DFT results

| Crystal | Symmetry | Case | Theory | Volume per atom [A^3/atom] | observed |
|---|---|---|---|---|---|
| NbMo7 | P4/mmm | - | r2SCAN | 15.9 | - |
| Ti4O5 | I4/m | +2% uniaxial strain along [001] | r2SCAN | 10.1 | - |
| intermetallic Hg$_7$Al | Fm$\bar{3}$m, No. 225 | - | SG4 | 22.1 | - |
| CaAg$_2$PbSSe$_3$ | P1, No. 1 | at 2 GPa | PBEsol | 23.2 | - |
| Ca$_4$Sb$_2$S | I$\bar{4}$2d, No. 122 | - | PBEsol | 27.4 | - |
| zirconium molybdenum oxide (ZrMo$_2$O$_8$) | C2/m, No. 12 | +0.8% uniaxial strain along [001] | r2SCAN+D3(BJ) | 14.6 | unstrained ZrMo2O8 (C2/c): volume = 13.00 Å³/atom (diffraction) |
| In$_5$GaSb$_5$As | P3m1, No. 156 | +1.5% biaxial strain in the (0001) plane | PET-OMAD-S+D3(BJ) (machine-learned potential) | 32.0 | - |
| cadmium zirconium oxide (CdZrO$_3$) | Pnma, No. 62 | - | MACE-MPA-0 (machine-learned potential) | 13.2 | - |